Calculated properties

When TiMoCu4 (space group F-43m, #216) (keeping the TiMoCo4 lattice) is calculated with GGA-PBEsol, the net spin moment is 0.02 Bohr magnetons per atom.

We ran r²SCAN on MgPb2TeO6 (space group Fm-3m, #225) ((001) plane strained biaxially by +0.75%) and found that its D_calc is 8.564 g/cm³, its average nearest-neighbor distance is 2.116 Å, its minimum first-shell distance around Te is 1.917 Å, its d_max from Te to its first coordination shell is 1.927 Å and its strain perpendicular to the (001) plane is -0.615 %.

When CoIrPt2CuAl5 (space group Pm) (on the lattice of CoIrNi2CuAl5) is calculated with revTPSS, the computed energy gap is 0.00 eV.

When ordered Fe2As0.5P0.5 (space group P4mm, #99) ((001) plane strained biaxially by +2.4%) is calculated with revPBE, the net spin moment is 0.00 Bohr magnetons per atom.

We ran PBE+D3(BJ) on HfPtSe2Te2 (space group Pm, #6) (keeping the HfZrSe2Te2 lattice) and found that its average nearest-neighbor distance is 2.631 Å and its avg. NN distance at the Pt site (6 neighbors) is 2.668 Å.

When Ni4In7Sb (space group R3m, #160) ((0001) in-plane biaxial strain of +2.4%, no out-of-plane cell relaxation) is calculated with DFT-LDA, the mean density of states in a window of roughly ±0.4 eV centred on EF is 0.444 states/eV per atom, the strain-induced change in total energy is 14.78 meV atom⁻¹ and the direction-averaged in-plane stress σip (positive for tension) is 4.877 GPa.

When Mg4MnO5 (space group I4/mmm, #139) is calculated with rigid-ion Morse (force field), the average volume per atom is 9.8 A^3/atom.

We ran MACE-MPA-0 (machine-learned potential) on Al3NPAs (space group P3m1, #156) ((0001) plane strained biaxially by -1%) and found that its strain-induced change in total energy is 1.714 meV atom⁻¹ and its direction-averaged in-plane stress σip (positive for tension) is -1.560 GPa.

We ran GFN1-xTB (tight binding) on rock-salt GeC (space group Fm-3m, #225) and found that its elastic stiffness c44 is 114.8 GPa, its Poisson's ratio (Voigt–Reuss–Hill average) is 0.233, its longitudinal sound velocity vl (polycrystalline) is 6.809 km s⁻¹, its shear sound speed (polycrystalline) is 4.017 km s⁻¹ and its Debye temperature from elastic constants is 602.5 K.

When ordered Mg0.5Zn0.5O (space group P3m1, #156) ((10-10) plane strained biaxially by -1%) is calculated with r²SCAN (remark: without LO-TO splitting), the ω_max(Γ) is 678 cm-1.

We ran GGA-PBE on a two-dimensional crystal of PbIn2Te4 and found that its electron work function is 5.27 eV.

We ran GGA-PBE on cubic BaPbO3 (space group Pm-3m, #221) and found that its average volume per atom is 17.0 A^3/atom. In experiments on BaPbO3 (C2/m), the volume is 15.47 Å³/atom (diffraction).